DFT results

Hf2Zr2S5Se3 (#6), neutral Se vacancy (V_Se) (site 3 of 3), 24-atom simulation cell by HSE06+D3(BJ) (remark: doubtful: the moment doesn't fit the electron count, so bands are partly filled on this k-mesh) → calculated max. energy gap near E_F 0.544 eV, calculated HOMO-LUMO gap 0.000 eV, total magnetization of the cell 1.5 μ_B, max. atomic spin moment m_s 0.240 μ_B
AlVO4 (Pnc2), neutral V vacancy, 24-atom cell, from the pure elements by PBEsol → E_form 14.9 eV
Mg3CdSe4 (#215), As atom occupying a Se lattice site (As_Se), 1 in every 16 substituted by r2SCAN → unit-cell parameter a 5.998 angstrom, doped-site bond distance d_avg, averaged over the 4 nearest neighbours 2.592 angstrom, relative variation of the volume per atom 0.293 %
Ti2HgBr4 (C2/m) by r2SCAN → E_f -1.2 eV/atom
Pt2CuGa (#139) by PBEsol → frequency of the lowest Γ-point optical mode (negative values denote imaginary frequencies) 86.17 cm-1
WFe5Al4(101) surface (#123), 8.5-Å-thick slab by r2SCAN (remark: doubtful: the cell isn't fully relaxed) → WF 4.2 eV
TiNb8 (C2/m) by PET-MAD-S 1.6 (machine-learned potential) → V/N 18 Å3/atom
Ba2SrCa (#216), Cd atom occupying a Ca lattice site (Cd_Ca), 1 in every 8 substituted by AM05 (remark: doubtful: it includes the strain energy of another functional's geometry) → substitution energy E_sub -0.1 eV
Y3Rh2Sn(110) surface (#123), 9.5-Å-thick slab by PBEsol → WF 3.6 eV
Pt2NiAg(110) surface (#123), 7.7-Å-thick slab by PBEsol → net magnetization 0.3 μB/atom
Ni3Si (Pm-3m), As substituting for Ni, 1 in 24 by OFR2 (remark: doubtful: it includes the strain energy of another functional's geometry) → substitution energy E_sub 2.0 eV
CdHg5Se2Te4 (#8) by HSE06 → calculated HOMO-LUMO gap 0.000 eV
Ga8Te3Se5 (#6), neutral Se-on-Te antisite defect (Se_Te) (site 2 of 3), 32 atoms per supercell, pure elements as reference by rVV10 → E_form -0.6 eV
Mg14NiSn (#187), neutral Mg vacancy (V_Mg) (next to 10 Mg and 2 Ni), 32 atoms per supercell, pure elements as reference by HSE06 (remark: doubtful: it includes the strain energy of another functional's geometry) → E_form 0.4 eV
SrGa2Se2Te2 (#66), Cl atom occupying a Se lattice site (Cl_Se), 1 in every 8 substituted by r2SCAN+rVV10 → calculated max. energy gap near E_F 1.389 eV, calculated HOMO-LUMO gap 0.000 eV
Ca2Ni3CuSi2(11-20) surface (#156), 4.0-Å-thick slab by HSE06 → density of states N(E) averaged over approximately E_F ± 0.2 eV 0.483 states/eV per atom
Nb2AlC MAX phase (P63/mmc), Ge substituting for Nb, 1 in 16 by r2SCAN+D3(BJ)+SOC → density of states N(E) averaged over approximately E_F ± 0.4 eV 0.365 states/eV per atom
Si2CGe (#8) by LDA → density of states N(E) averaged over approximately E_F ± 0.4 eV 0.165 states/eV per atom
Fe2Co2Pd (#139) by r2SCAN → speed of sound (shear waves, polycrystal) 3.095 km/s, Debye temperature from elastic constants 447.1 K
Sn2Te3 (R-3m), Se substituting for Te (3-fold site), 1 in 21 by LDA → density of states N(E) averaged over approximately E_F ± 0.4 eV 0.489 states/eV per atom
TeSe5 (C2), (100) surface, 15.8 Å film by PBEsol → specific surface energy 0.4 J/m²
cubic cadmium telluride, Zr atom occupying a Cd lattice site (Zr_Cd), 1 in every 16 substituted by LDA (remark: doubtful: the moment doesn't fit the electron count, so bands are partly filled on this k-mesh) → calculated max. energy gap near E_F 0.835 eV, calculated HOMO-LUMO gap 0.000 eV [experiment: undoped CdTe (F-43m): band gap = 1.44 eV]
BaMgAuGa2 (#44) by r2SCAN → unit-cell parameter a 4.457 angstrom, cell length b 4.627 angstrom, lattice parameter c 11.47 angstrom, density 6.994 g/cm3, mean nearest-neighbour distance 2.852 angstrom, minimum distance between any two atoms 2.692 angstrom
Ba3Hf2ZrO9 (#164), neutral Ba vacancy (V_Ba) (site 2 of 2), 45-atom simulation cell by HLE16 → total magnetization of the cell 2 μ_B, max. atomic spin moment m_s 0.132 μ_B